Crystal, Space group, Case, Method, Remark, Result, measured
rhombohedral Ba2LaTaO6, "R-3, no. 148", -, SCAN, -, computed widest gap near the Fermi level 4.179 eV; computed gap between filled and empty levels 4.179 eV, -
monoclinic MgC2O4 (anhydrous magnesium oxalate), "P21/c, no. 14", "Li atom occupying a Mg lattice site (Li_Mg), on 1 of 4 sublattice sites", HSE06, -, computed widest gap near the Fermi level 2.788 eV; computed gap between filled and empty levels 2.050 eV; net spin moment of the cell 1 μB; largest spin moment on one atom 0.123 μB, -
Y2CS, R-3m, -, HISS, -, computed widest gap near the Fermi level 0.734 eV; computed gap between filled and empty levels 0.734 eV, -
orthorhombic RaPdO2, "Cmcm, no. 63", "Se atom occupying an O lattice site (Se_O), on 1 of 16 sublattice sites", r²SCAN, -, computed widest gap near the Fermi level 0.804 eV; computed gap between filled and empty levels 0.804 eV, -
orthorhombic In2Ga4AlSb7, "Imm2, no. 44", "Te atom occupying a Sb lattice site (Te_Sb) (next to 1 Ga and 3 In), on 1 of 14 sublattice sites", HSE06, -, computed widest gap near the Fermi level 0.568 eV; computed gap between filled and empty levels 0.000 eV, -
tetragonal GaAlPSb, "P-4m2, no. 115", -, HSE06, -, computed widest gap near the Fermi level 1.052 eV; computed gap between filled and empty levels 1.052 eV, -
cubic Sc4C3, "I-43d, no. 220", "In atom occupying a Sc lattice site (In_Sc), on 1 of 16 sublattice sites", HSEsol, -, computed widest gap near the Fermi level 0.979 eV; computed gap between filled and empty levels 0.979 eV, -
AgTl2AsSe4, P1, "Pb substituting for Ag, 1 in 4", HSE06, "doubtful: the run may have ended in a false, metastable or unconverged electronic or spin state", computed widest gap near the Fermi level 0.647 eV, -
triclinic KSb2Se4, "P-1, no. 2", -, HSE06, -, computed widest gap near the Fermi level 1.499 eV; computed gap between filled and empty levels 1.499 eV, -
trigonal CsRhSe2, "P-3m1, no. 164", -, HLE16, -, computed widest gap near the Fermi level 1.108 eV; computed gap between filled and empty levels 1.108 eV, -
orthorhombic NaLaC2O6, "Pmc21, no. 26", "Lu atom occupying a La lattice site (Lu_La), on 1 of 4 sublattice sites", HSE06, doubtful: the cell isn't fully relaxed, computed widest gap near the Fermi level 6.572 eV; computed gap between filled and empty levels 6.572 eV, -
orthorhombic Mn2HfWO8, "Cmmm, no. 65", "S atom occupying an O lattice site (S_O) (next to 2 Mn and 1 W), on 1 of 16 sublattice sites", optB88-vdW, not the ground state, computed widest gap near the Fermi level 0.270 eV; computed gap between filled and empty levels 0.270 eV, -
triclinic Ag3Cu3P2S8, "P1, no. 1", "Au atom occupying an Ag lattice site (Au_Ag) (site 3 of 3), on 1 of 6 sublattice sites", PBE0, -, computed widest gap near the Fermi level 3.007 eV; computed gap between filled and empty levels 3.007 eV, "undoped Ag1.5Cu1.5PS4 (alloy, Pmn21): band gap = 2.37 eV (diffuse reflectance)"
orthorhombic Y3AlO6, "Cmc21, no. 36", -, PBEsol, -, computed widest gap near the Fermi level 4.408 eV; computed gap between filled and empty levels 4.408 eV, -
BiN9, P-1, "C substituting for N (site 1 of 9), 1 in 36", DD-RSH-CAM, doubtful, computed widest gap near the Fermi level 2.694 eV, -
tetragonal RbBC4N4 (rubidium tetracyanoborate), "I41/a, no. 88", "In atom occupying a B lattice site (In_B), on 1 of 4 sublattice sites", DD-r2SCANH, -, computed widest gap near the Fermi level 10.54 eV; computed gap between filled and empty levels 10.54 eV, -